Calculated properties

ScGa5Al2O12 in R3; DFT-PBEsol; density ρ: 5.488 g cm⁻³; mean distance to the closest neighbouring atom: 1.917 Å; lattice parameter a: 4.986 Å; lattice parameter c: 26.96 Å; ⟨d⟩ from the Sc site to its 6 NNs: 2.092 Å
SbGaAl2N4 in P-42m; DFT-PBEsol; density ρ: 5.009 g cm⁻³; mean distance to the closest neighbouring atom: 1.972 Å; lattice parameter a: 4.627 Å; lattice parameter c: 4.668 Å; ⟨d⟩ from the Sb site to its 4 NNs: 2.208 Å
Zn2Fe6CSe in P4/mmm; DFT-PBEsol; density ρ: 7.002 g cm⁻³; mean distance to the closest neighbouring atom: 2.109 Å; lattice parameter a: 4.084 Å; lattice parameter c: 7.917 Å; average Fe-site bond length (first coordination sphere): 1.986 Å
HfCe2O6 in I4/mmm; DFT-PBEsol; density ρ: 8.377 g cm⁻³; mean distance to the closest neighbouring atom: 2.263 Å; lattice parameter a: 3.719 Å; lattice parameter c: 15.90 Å; min. NN distance for Hf: 2.225 Å
ordered HgSe0.25Te0.75 in P3m1; DFT-PBE; density ρ: 7.414 g cm⁻³; mean distance to the closest neighbouring atom: 2.819 Å; lattice parameter a: 4.638 Å; ⟨d⟩ from the Hg site to its 4 NNs: 2.844 Å
SnCoCuAg in F-43m; DFT-PBEsol; density ρ: 9.866 g cm⁻³; mean distance to the closest neighbouring atom: 2.672 Å; lattice parameter a: 6.171 Å; ⟨d⟩ from the Co site to its 8 NNs: 2.672 Å
AuNiZn2 in Fm-3m; DFT-PBEsol; density ρ: 11.89 g cm⁻³; mean distance to the closest neighbouring atom: 2.597 Å; lattice parameter a: 5.998 Å; ⟨d⟩ from the Au site to its 8 NNs: 2.597 Å
ZrHfCaPbO6 in F-43m; DFT-r2SCAN; density ρ: 7.293 g cm⁻³; mean distance to the closest neighbouring atom: 2.222 Å; lattice parameter a: 8.234 Å; ⟨d⟩ from the Pb site to its 12 NNs: 2.911 Å
CsCl-type rubidium bromide; DFT-PBE; density ρ: 3.688 g cm⁻³; mean distance to the closest neighbouring atom: 3.643 Å; lattice parameter a: 4.207 Å; ⟨d⟩ from the Rb site to its 8 NNs: 3.643 Å [experiment: RbBr (phase not stated): density = 3.392 g/cm³ (single crystal, 180 K)]
Mg4As2O9 in P-3c1; DFT-PBE; density ρ: 4.258 g cm⁻³; mean distance to the closest neighbouring atom: 1.902 Å; lattice parameter a: 5.068 Å; lattice parameter c: 13.71 Å; ⟨d⟩ from the As site to its 6 NNs: 1.891 Å
luzonite-type Ga0.75In0.25P; DFT-PBEsol; density ρ: 4.354 g cm⁻³; mean distance to the closest neighbouring atom: 2.388 Å; lattice parameter a: 5.548 Å; ⟨d⟩ from the P site to its 4 NNs: 2.404 Å
GaAuS2 in P3m1; DFT-PBE; density ρ: 6.160 g cm⁻³; mean distance to the closest neighbouring atom: 2.304 Å; lattice parameter a: 3.927 Å; lattice parameter c: 6.678 Å; ⟨d⟩ from the S site to its 4 NNs: 2.446 Å
wurtzite MgO in P63mc; DFT-r2SCAN; density ρ: 2.852 g cm⁻³; lattice parameter a: 3.284 Å; ⟨d⟩ from the Mg site to its 4 NNs: 1.972 Å [experiment: MgO (periclase, Fm-3m): density = 3.57 g/cm³ (ceramic, 298 K)]
Ga4N3Sb in P3m1; DFT-r2SCAN; density ρ: 5.909 g cm⁻³; mean distance to the closest neighbouring atom: 2.047 Å; lattice parameter a: 3.172 Å; lattice parameter c: 14.27 Å; ⟨d⟩ from the Sb site to its 4 NNs: 3.056 Å
thiospinel tricobalt tetrasulfide, biaxial ε∥ = +0.75%, (110) plane; DFT-PBE; density ρ: 5.019 g cm⁻³; mean distance to the closest neighbouring atom: 2.170 Å; min. Co–1NN distance: 2.133 Å; longest Co–X distance (X = first-shell neighbor): 2.265 Å; strain component in the direction normal to (110): -0.725 % [experiment: unstrained Co3S4 (linnaeite, Fd-3m): density = 4.8 g/cm³]
AlGaNAs in Pm; DFT-r2SCAN; density ρ: 4.376 g cm⁻³; mean distance to the closest neighbouring atom: 2.033 Å
ordered In0.25Ga0.75As in Pm; DFT-PBE; density ρ: 5.137 g cm⁻³; mean distance to the closest neighbouring atom: 2.509 Å; lattice parameter a: 6.809 Å; lattice parameter b: 4.129 Å; lattice parameter c: 7.171 Å; interaxial angle β in the conventional cell: 90.01 deg
Hg5LiO3F5 in R3m; DFT-PBEsol; density ρ: 8.582 g cm⁻³; mean distance to the closest neighbouring atom: 2.161 Å; lattice parameter a: 6.830 Å; lattice parameter c: 16.56 Å; average Hg-site bond length (first coordination sphere): 2.357 Å
GaSc3YN5 in Cm; DFT-PBEsol; density ρ: 5.211 g cm⁻³; mean distance to the closest neighbouring atom: 2.179 Å; lattice parameter a: 10.57 Å; lattice parameter b: 3.187 Å; lattice parameter c: 7.796 Å; interaxial angle β in the conventional cell: 118.1 deg
tungsten triselenide in P4/ncc; DFT-PBE; density ρ: 5.325 g cm⁻³; mean distance to the closest neighbouring atom: 2.366 Å; lattice parameter a: 6.240 Å; average Se-site bond length (first coordination sphere): 2.432 Å
MgCd3Te2Se2 in Pm; DFT-PBEsol; density ρ: 5.211 g cm⁻³; mean distance to the closest neighbouring atom: 2.658 Å; lattice parameter a: 7.255 Å; lattice parameter b: 4.440 Å; lattice parameter c: 7.664 Å; interaxial angle β in the conventional cell: 90.00 deg
manganese diselenide in Pa-3; DFT (LDA); density ρ: 7.463 g cm⁻³; mean distance to the closest neighbouring atom: 2.375 Å; lattice parameter a: 5.744 Å; ⟨d⟩ from the Se site to its 4 NNs: 2.421 Å
AlCuIr in F-43m; DFT-PBEsol; density ρ: 10.51 g cm⁻³; mean distance to the closest neighbouring atom: 2.439 Å; lattice parameter a: 5.632 Å; ⟨d⟩ from the Ir site to its 4 NNs: 2.439 Å
Ba2HfO4 in I4/mmm; DFT-PBE (remark: doubtful); density ρ: 7.169 g cm⁻³; ⟨d⟩ from the Hf site to its 6 NNs: 2.102 Å
Hf2Ni in I4/mcm; DFT-r2SCAN; density ρ: 13.05 g cm⁻³; mean distance to the closest neighbouring atom: 2.679 Å; lattice parameter a: 6.358 Å; lattice parameter c: 5.233 Å; ⟨d⟩ from the Hf site to its 15 NNs: 3.115 Å [experiment: a = 6.405, c = 5.252 Å]
SbNbS4 in P3m1; PBE+D3(BJ); density ρ: 4.580 g cm⁻³; mean distance to the closest neighbouring atom: 2.547 Å; lattice parameter a: 3.495 Å; lattice parameter c: 11.75 Å; ⟨d⟩ from the Nb site to its 6 NNs: 2.501 Å
tantalum mononitride in P6_3/mmc; DFT (LDA); density ρ: 15.57 g cm⁻³; mean distance to the closest neighbouring atom: 2.206 Å; lattice parameter a: 2.872 Å; lattice parameter c: 5.821 Å; min. NN distance for Ta: 2.206 Å [experiment: a = 3.048, c = 4.918 Å (diffraction); TaN (hexagonal): density = 13.7 g/cm³ (298 K)]
cubic perovskite BTO, biaxial ε∥ = +1.2%, (001) plane; DFT-PBE; density ρ: 5.812 g cm⁻³; mean distance to the closest neighbouring atom: 2.188 Å; min. O–1NN distance: 1.999 Å; longest O–X distance (X = first-shell neighbor): 2.041 Å; strain component in the direction normal to (001): -0.851 % [experiment: unstrained BaTiO3 (cubic, Pm-3m): density = 6.02 g/cm³]
SnSi5 in P-6m2; DFT-r2SCAN; density ρ: 3.219 g cm⁻³; mean distance to the closest neighbouring atom: 2.395 Å; lattice parameter a: 3.956 Å; lattice parameter c: 19.73 Å; ⟨d⟩ from the Sn site to its 4 NNs: 2.530 Å
Zn6SSe5 in P3m1; DFT-PBEsol; density ρ: 5.180 g cm⁻³; mean distance to the closest neighbouring atom: 2.409 Å; lattice parameter a: 3.948 Å; lattice parameter c: 19.46 Å; ⟨d⟩ from the Zn site to its 4 NNs: 2.423 Å
Al2GaInSb4 in Pm; DFT-PBE; density ρ: 4.762 g cm⁻³; mean distance to the closest neighbouring atom: 2.711 Å; lattice parameter a: 7.346 Å; lattice parameter b: 4.462 Å; lattice parameter c: 7.718 Å; interaxial angle β in the conventional cell: 90.04 deg
Ti3W2VN6 in Amm2; DFT-r2SCAN; density ρ: 9.359 g cm⁻³; mean distance to the closest neighbouring atom: 2.108 Å; lattice parameter a: 5.355 Å; lattice parameter b: 2.871 Å; lattice parameter c: 14.92 Å; ⟨d⟩ from the W site to its 6 NNs: 2.127 Å